DFT results

G0W0 from r²SCAN gives KAlSb₄ (Pnma, orthorhombic) (start: r²SCAN) a minimum over k of Ec(k) − Ev(k) in r2SCAN-based G0W0 of 0.88 eV and an energy difference between the lowest direct and fundamental quasiparticle gaps (G₀W₀, r²SCAN starting point) of 0.00 eV. G0W0 from r²SCAN gives ZnAl2GeN4 (I-42m) (start: r²SCAN) a minimum over k of Ec(k) − Ev(k) in r2SCAN-based G0W0 of 4.67 eV and an energy difference between the lowest direct and fundamental quasiparticle gaps (G₀W₀, r²SCAN starting point) of 0.02 eV. G0W0 from r²SCAN gives NdS2 (P21/c) (start: r²SCAN) (remark: 4f levels left out) a minimum over k of Ec(k) − Ev(k) in r2SCAN-based G0W0 of 2.10 eV and an energy difference between the lowest direct and fundamental quasiparticle gaps (G₀W₀, r²SCAN starting point) of 0.71 eV. G0W0 from r²SCAN gives α-bismuth tantalate (start: r²SCAN) a minimum over k of Ec(k) − Ev(k) in r2SCAN-based G0W0 of 4.69 eV and an energy difference between the lowest direct and fundamental quasiparticle gaps (G₀W₀, r²SCAN starting point) of 0.05 eV. Experiment gives BiTaO4 (P-1) a band gap of 3.06 eV (powder, UV-vis diffuse reflectance).